At the PBEsol level, MgZnS2 (P-4m2) (remark: without LO-TO splitting) shows a maximum zone-center phonon frequency (no LO-TO splitting) of 350 cm-1.

At the HSE12s level, MgTiPtIr (F-43m) (remark: without LO-TO splitting) shows a maximum zone-center phonon frequency (no LO-TO splitting) of 335 cm-1.

According to PBEsol, HgBiOS (C2) has a CBM effective mass of 0.28 m0.

According to r2SCAN+SOC, HfTiMnRu intermetallic (P4mm) has a total magnetic moment per atom of 0.17 μB per atom.

At the r2SCAN level, ordered GaP0.5Sb0.5 (R3m) (remark: without LO-TO splitting) shows a maximum zone-center phonon frequency (no LO-TO splitting) of 357 cm-1.

At the r2SCAN+SOC level, Ti2Sn intermetallic (P63/mmc) (P = 4 GPa) (remark: doubtful: the average over energy may be far from the value at the Fermi level itself, and can even change the other way) shows an average DOS within approximately ±0.2 eV of the Fermi level of 0.442 states/eV per atom.

At the PET-OMAD-S (machine-learned potential) level, ordered Cd0.5Zn1.5PbO4 (R-3m) shows a cell volume per atom of 12.8 Å³/atom.

At the HSE06 level, potassium yttrium sulfide (KYS2) (R-3m) (biaxial ε_∥ = -1%, (11-20) plane) shows a theoretical lowest direct bandgap of 4.068 eV, a strain-induced change in total energy of 1.619 meV/atom and a ⟨σ_∥⟩ (tension positive) of -1.014 GPa.

At the MACE-MPA-0 (machine-learned potential) level, Sr2AgAl intermetallic (Amm2) shows an enthalpy of formation of -0.22 eV atom⁻¹.

According to PBEsol, AlAsO4 (I-4) (constrained to the AlPO4 lattice) has an elastic constant C33 of 43.56 GPa, an elastic constant C44 of 14.71 GPa, a Poisson's ratio (Hill) of 0.231, a longitudinal sound velocity v_l (polycrystalline) of 3.983 km/s, a speed of sound (shear waves, polycrystal) of 2.357 km/s and an elastic Debye temperature θ_D of 309.9 K.

According to optB88-vdW, TaWS2Se2 (P3m1) has an average DOS within approximately ±0.2 eV of the Fermi level of 0.456 states/eV per atom.

According to LDA, Cs5RbCl2Br4 (C2/m) has a theoretical energy band gap of 3.98 eV.

According to r2SCAN, Ge3Si11 (I-4m2) has a theoretical lowest direct bandgap of 0.694 eV.

According to HSE06, Au3Zn2Al intermetallic (Cmmm) (P = 2.5 GPa) has an average DOS within approximately ±0.2 eV of the Fermi level of 0.168 states/eV per atom.

At the PET-MAD-S 1.6 (machine-learned potential) level, Pd3In intermetallic (P63/mmc) shows an enthalpy of formation of -0.48 eV atom⁻¹. Experimentally, Pd3In (I4/mmm) has a formation enthalpy of -212.6 kJ/mol (powder, 320 K, liquid-tin solution calorimetry).

According to PET-OMat-S (machine-learned potential), Sc4LiCu (Cmmm) has a VRH shear modulus G of 26.58 GPa, a Young's modulus E in the Hill approximation of 68.46 GPa, a Poisson's ratio (Hill) of 0.288, a longitudinal sound velocity v_l (polycrystalline) of 5.136 km/s, a speed of sound (shear waves, polycrystal) of 2.804 km/s and an elastic Debye temperature θ_D of 340.2 K.